Calculated properties

Q: What does r²SCAN give for Ta3Ir (space group Pm-3n)?
A: The computed band gap is 0.00 eV.
As measured, it has a band gap of 0 eV (A15, a metal, no gap).

Task: estimate the GGA-PBEsol result for Al (space group P6/mmm).
Answer: volume 16.9 Å³ per atom
Experiment gives Al (Fm-3m) a volume of 16.41 Å³/atom (diffraction).

Task: estimate the DD-r2SCANH result for the rubidium gold copper selenide Rb2AuCuSe2 (space group C2/m).
Answer: computed band gap 3.12 eV

Q: What does SG4 give for BaSr2SiO5 (space group Fmmm)?
A: The mean electron mass is 0.41 electron masses.

Q: What does WC give for the Ti-In compound Ti4In3 (space group P6/mmm)?
A: The density of states within about 0.2 eV of the Fermi level is 0.551 states/eV per atom.

Q: What does GGA-PBEsol give for ordered W0.125Mo0.875 (space group I4/mmm)?
A: The lowest optical phonon at the zone centre (negative if imaginary) is 136.7 cm⁻¹, the resistivity from phonons at 300 K (in the basal plane) is 5.926 μΩ cm, the resistivity from phonons at 300 K (along c) is 6.371 μΩ cm, the electron-phonon coupling constant λ is 0.405 and the electrons' mean free path at 300 K is 12.07 nm.

Task: estimate the Stillinger-Weber (force field) result for Cd3Zn3S2Te4 (space group Cm) (+1% biaxial strain in the (001) plane).
Answer: lowest optical phonon at the zone centre (negative if imaginary) 51.58 cm⁻¹

Task: estimate the SevenNet-0 (machine-learned potential) result for the ruthenium platinum oxide RuPtO4 (space group Cmmm) (+1.2% biaxial strain in the (001) plane) (remark: without LO-TO splitting).
Answer: top optical phonon 621 cm⁻¹

Q: What does GW (G₀W₀@r2SCAN) give for MgCd2WN4 (space group I-42m)?
A: The computed band gap is 2.21 eV.

Q: What does LDA give for α-B (space group R-3m) (+2.4% biaxial strain in the (0001) plane)?
A: The volume is 7.3 Å³ per atom.
As measured, unstrained B (R-3m) has a volume of 7.32 Å³/atom (diffraction).

Task: estimate the r²SCAN result for Mg3Ga2O6 (space group R3m) (-2.4% biaxial strain in the (0001) plane).
Answer: strain normal to the (0001) plane 1.797 %

Task: estimate the vdW-DF2 result for B20 CoSi (-1.5% uniaxial strain along [111]).
Answer: energy relative to the unstrained cell 2.071 meV/atom and uniaxial stress, positive in tension -3.867 GPa